Calculated properties

We ran GGA-PBE on Cu2HgO4 in I4_1/a, No. 88 and found that its formation enthalpy is -0.40 eV per atom.
When Co2FeBO6 in Pnma, No. 62 is calculated with r²SCAN+U, the ρ is 5.10 g/cm3 and the formation energy ΔEcp relative to the most competing phases is 99 meV per atom.
When CaAgP in P-62m, No. 189 is calculated with r²SCAN, the formation enthalpy is -0.88 eV per atom.
We ran HSE on Tl2AgGaF6 in Fm-3m, No. 225 and found that its formation enthalpy is -2.12 eV per atom.
When Mg3Ir2Ga3 in P-6m2, No. 187 is calculated with GGA-PBE, the calculated band-gap energy is 0.00 eV.
We ran r²SCAN on t-LiFeO2 in Pna2_1, No. 33 and found that its net magnetization is 0.00 μ_B/atom.
We ran r²SCAN on Gd3Au3Bi4 in I-43d, No. 220 and found that its formation enthalpy is -0.75 eV per atom.
When Cs3YF6 in R-3c, No. 167 is calculated with HSE, the calculated band-gap energy is 8.15 eV.
When V5C4P in P6_3/mmc, No. 194 (NSP calculation) is calculated with GGA-PBE, the ρ is 5.65 g/cm3, the cohesive energy is 6.71 eV per atom and the DOS at the Fermi level is 0.66 per eV per atom.
We ran PBEsol+DMFT at 600 K with a fixed double counting, paramagnetic on TiVSn in P-3m1, No. 164 (double counting: fixed, kelvin: 600) and found that its DMFT spectral gap in the paramagnetic state is 0.0 eV, its DMFT mass renormalization is 2.1, its DMFT-calculated electronic heat capacity coefficient per f.u. is 20.4 mJ/(mol K²), its largest dynamically screened local magnetic moment along a single axis in the paramagnetic phase (DMFT) is 1.3 μ_B and its largest DMFT instantaneous local moment m_inst along the spin quantisation axis is 2.37 μ_B.
We ran GGA-PBE on Zr2SBr2 in R-3m, No. 166 and found that its ρ is 4.80 g/cm3, its formation energy ΔEcp relative to the most competing phases is 67 meV per atom, its cohesive energy is 5.03 eV per atom and its DOS at the Fermi level is 0.33 per eV per atom.
We ran GGA-PBE on Rb2LiLuCl6 in Fm-3m, No. 225 and found that its formation enthalpy is -2.12 eV per atom.
We ran r²SCAN+U on K3CoF6 in Cmmm, No. 65 and found that its formation enthalpy is -2.72 eV per atom.
When Cs2Sc2Sn3O10 in C2/m, No. 12 is calculated with r²SCAN, the calculated band-gap energy is 3.44 eV.
We ran r²SCAN+rVV10 on NaVMoO6 in Cm and found that its modulus of rigidity (G) is 38.2 GPa and its modulus of elasticity in tension is 95.9 GPa.
When K3HgI5 in Cmc2_1, No. 36 is calculated with r²SCAN+rVV10, the net magnetization is 0.00 μ_B/atom.
We ran r²SCAN+rVV10 on Cs5Fe2O6 in C2/m, No. 12 and found that its ρ is 4.72 g/cm3, its formation energy ΔEcp relative to the most competing phases is 67 meV per atom, its cohesive energy is 3.98 eV per atom and its DOS at the Fermi level is 0.78 per eV per atom.
When Zr2Hg in I4/mmm, No. 139 is calculated with r²SCAN, the ρ is 9.46 g/cm3, the formation energy ΔEcp relative to the most competing phases is 30 meV per atom, the cohesive energy is 4.14 eV per atom and the DOS at the Fermi level is 0.97 per eV per atom.
When Li2ZrN2 in P-3m1, No. 164 is calculated with HSE, the formation enthalpy is -1.22 eV per atom.
We ran r²SCAN+U on Na2NiFeO4 in P2/m, No. 10 (remark: the magnetic order is undecided) and found that its largest site-resolved magnetic moment is 3.93 μ_B, its magnetization is 0.85 T, its absolute spin polarisation at the Fermi level is 100 % and its E(lowest non-FM order) − E(FM) is 1 meV per magnetic atom.
We ran r²SCAN on the (111) surface of YRu2 in Fd-3m and found that its electron work function is 2.75 eV.
When Mn5H2F8 in Pbcn, No. 60 is calculated with HSE, the mean AM spin splitting at the HSE06 level is 0.000 eV.
We ran GGA-PBE on K5IO6 in Cm, No. 8 and found that its ρ is 3.20 g/cm3, its formation energy ΔEcp relative to the most competing phases is -109 meV per atom and its cohesive energy is 3.24 eV per atom.
We ran r²SCAN on HfSiSe in P4/nmm, No. 129 and found that its bulk modulus is 50 GPa.
When HfAuIn in F-43m is calculated with GGA-PBE, the mean atomic volume is 22.7 Å3/atom.
We ran r²SCAN+U on LiMgFeV2O8 in Cm, No. 8 and found that its formation enthalpy is -2.39 eV per atom.
When La3FeSb5 in P63/mcm is calculated with r²SCAN, the net magnetization is 0.00 μ_B/atom.
When GaAsO4 in Cmcm (no spin) is calculated with r²SCAN+U, the mean atomic volume is 11.1 Å3/atom. Experimentally, GaAsO4 (P3121) has a volume of 13.61 Å³/atom (173 K, diffraction).
When LuYO2I2 in P4mm is calculated with a calculation of Ce³⁺'s light (PBEsol ΔSCF and a learned potential's force constants), the width of each of the two Ce³⁺ emission bands at 300 K is 160 meV.
We ran HSE on NaCrSe2 in R-3m, No. 166 and found that its calculated band-gap energy is 1.43 eV.
We ran r²SCAN on KBa3CuO4 in I4mm, No. 107 and found that its O p-orbital contribution to the top of the valence band is 55 % and its Cu-d weight at the VB edge is 40 %.
When MgBe5N4 in P2_1/m, No. 11 is calculated with GGA-PBE, the net magnetization is 0.00 μ_B/atom.